Computed values

At the r2SCAN meta-GGA level, cubic Sc3AlN4 [No. 215] (ε_[110] = -0.75%, uniaxial) shows a density of 3.371 g/cm³, a mean distance to the nearest neighbour of 1.999 Å, a shortest distance from Sc to its first shell of neighbours of 2.096 Å, a longest distance from Sc to its first shell of neighbours of 2.103 Å and a mean transverse strain of 0.253 %.

According to DFT (PBEsol), orthorhombic BaPbTi2O6 [No. 25] has a density of 7.037 g/cm³, a mean distance to the nearest neighbour of 2.043 Å, a lattice constant a of 3.933 Å, a lattice constant b of 7.850 Å, a lattice constant c of 4.099 Å and a mean distance from the Ti site to its 6 nearest neighbours of 2.002 Å.

According to DFT (PBEsol), orthorhombic YAl3N4 [No. 47] has a density of 4.676 g/cm³, a mean distance to the nearest neighbour of 2.073 Å, a lattice constant a of 2.995 Å, a lattice constant b of 4.430 Å, a lattice constant c of 6.045 Å and a mean distance from the Al site to its 6 nearest neighbours of 2.128 Å.

According to PBE+D3(BJ), Al4TeSeS2 [P3m1] has a density of 3.241 g/cm³, a mean distance to the nearest neighbour of 2.438 Å, a lattice constant a of 3.723 Å, a lattice constant c of 16.16 Å and a mean distance from the Al site to its 4 nearest neighbours of 2.472 Å.

At the DFT (PBE) level, L12 ZrIr3 [No. 221] shows a density of 17.72 g/cm³, a mean distance to the nearest neighbour of 2.807 Å, a lattice constant a of 3.970 Å and a mean distance from the Zr site to its 12 nearest neighbours of 2.807 Å. Measurements on it find a = 3.943 Å (Cu3Au type).

At the rev-vdW-DF2 level, orthorhombic Au2ClI [No. 38] shows a density of 9.982 g/cm³, a mean distance to the nearest neighbour of 2.738 Å, a lattice constant a of 3.969 Å, a lattice constant b of 4.411 Å, a lattice constant c of 10.57 Å and a mean distance from the Au site to its first shell of neighbours of 2.979 Å.

According to DFT (PBEsol), cubic PtIrSi [No. 216] has a density of 15.46 g/cm³, a mean distance to the nearest neighbour of 2.438 Å, a lattice constant a of 5.630 Å and a mean distance from the Ir site to its 4 nearest neighbours of 2.438 Å.

At the DFT (PBE) level, C15 TaCo2 [Fd-3m] shows a density of 13.01 g/cm³, a mean distance to the nearest neighbour of 2.517 Å, a lattice constant a of 6.733 Å and a mean distance from the Co site to its 6 nearest neighbours of 2.380 Å. In experiments on it, a = 6.71 Å (diffraction). In experiments on TaCo2 (α, MgZn2 type, P63/mmc), the density is 12.73 g/cm³ (X-ray density, X-ray diffraction).

At the r2SCAN meta-GGA level, cubic TiGa3 [No. 221] shows a density of 6.923 g/cm³, a mean distance to the nearest neighbour of 2.793 Å, a lattice constant a of 3.951 Å and a mean distance from the Ti site to its 12 nearest neighbours of 2.793 Å.

According to DFT (PBEsol), cubic palladium ditelluride [No. 205] has a density of 8.457 g/cm³, a mean distance to the nearest neighbour of 2.714 Å, a lattice constant a of 6.573 Å and a mean distance from the Te site to its 4 nearest neighbours of 2.782 Å. When PdTe2 (Cd(OH)2 (C6) type, P-3m1) is measured, the density is 8.3 g/cm³ (single crystal, X-ray density).

At the DFT (PBEsol) level, tetragonal Li2VSe2 [No. 115] ((100)-layered antiferromagnetic order) shows a density of 3.646 g/cm³ and a mean distance to the nearest neighbour of 2.505 Å.

According to r2SCAN meta-GGA, Sc3InGa2N6 [C2] has a density of 5.938 g/cm³, a mean distance to the nearest neighbour of 2.182 Å, a lattice constant a of 5.470 Å, a lattice constant b of 9.401 Å, a lattice constant c of 5.464 Å and a β of the conventional cell of 109.6 °.